- Nb3Cr2Mo4 (#164): MACE-MPA-0 (machine-learned potential) formation energy per atom 0.04 eV per atom
- Li7TaO6 (#146), +2.25% shear strain between [0001] and [11-20]: HSE06+BSE electron–hole binding energy of the lowest direct excitonic state 1.889 eV, lowest dipole-allowed exciton energy 4.896 eV, onset energy of strong light absorption (abs. coeff. 10/μm) 4.751 eV, power reflection coefficient at 589 nm 10.39 %, RI at 589 nm 1.952
- Li2PbSi (#216): r2SCAN theoretical density 5.064 g/cm³, average distance from each atom to its closest neighbor 2.983 angstrom, length of lattice vector a 6.888 angstrom, ⟨d⟩ from the Pb site to its 8 NNs 2.983 angstrom
- Co4V2Si3Ge (#38): LDA (remark: doubtful: it includes the strain energy of another functional's geometry) formation energy per atom -0.30 eV per atom
- In3Ga4BSb8 (#156): PET-MAD-S 1.6 (machine-learned potential) volume per atom 29.8 Å³/atom
- FeV2InN (#123): PBEsol theoretical density 7.834 g/cm³, average distance from each atom to its closest neighbor 2.124 angstrom, length of lattice vector a 3.948 angstrom, unit cell dimension c 3.898 angstrom, ⟨d⟩ from the V site to its 2 NNs 1.974 angstrom
- ScF3 (P63/mmc): r2SCAN volume per atom 9.9 Å³/atom [experiment: ScF3 (Pm-3m): volume = 16.15 Å³/atom (300 K, diffraction)]
- Ti (P6/mmm): HSEsol density of states N(E) averaged over approximately EF ± 0.2 eV 0.483 states/eV per atom, average vF 2.444 10⁵ m/s
- CdInAsS (R3m): r2SCAN average electron effective mass 0.06 m₀
- Lu6Zn4CdSi (#65): r2SCAN calculated energy gap 0.00 eV
- V11Co (#71), +2.4% uniaxial strain along [001]: HISS density of states N(E) averaged over approximately EF ± 0.4 eV 0.944 states/eV per atom
- ZnMoO3 (R3c): PBEsol density of states N(E) averaged over approximately EF ± 0.2 eV 0.536 states/eV per atom, isotropic shear modulus μ (Hill approximation) 72.80 GPa, Hill Young's modulus EH 195.6 GPa, C11 394.1 GPa, C12 208.7 GPa, C13 184.2 GPa
- GeSi6C7 (Imm2): PET-OMat-S (machine-learned potential) softest optical mode frequency at q = 0 (negative if unstable) 154.6 cm⁻¹
- BaFe2Ga5 (Immm): r2SCAN formation energy per atom -0.16 eV per atom
- La4GeAsSe2 (#10): PBEsol volume per atom 28.3 Å³/atom
- sphalerite (ZnS): PBEsol volume per atom 19.2 Å³/atom [experiment: volume = 19.78 Å³/atom (diffraction)]